DFT results

| Compound | Space group | Method | Compression modulus [GPa] | measured |
|---|---|---|---|---|
| CsCl-type AgLa | Pm-3m | DFT-PBEsol | 57 | bulk modulus = 48.9 GPa (270 K, from measured elastic constants) |